Simulation summary

Crystal & Symmetry & Theory & Result & measured \\
\hline
TlBrF$_{4}$ & #140 & r2SCAN+rVV10 & density 5.36 g/cm³; energy above competing phases 236 meV/atom; cohesive energy 2.58 eV/atom & - \\
Sn$_{2}$OS & #129 & r2SCAN+rVV10 & volume 21.9 Å³ per atom & - \\
Lu$_{2}$H$_{2}$OI$_{2}$ & #156 & HSE06 hybrid DFT & calculated band gap 3.22 eV & - \\
wurtzite-stannite CZGS & - & r2SCAN, of the electrons alone, at long wavelengths & birefringence 0.148; refractive index 2.775 & Cu2ZnGeS4 (I-4): refractive index = 2.65 (at 886 nm, variable-angle spectroscopic ellipsometry) \\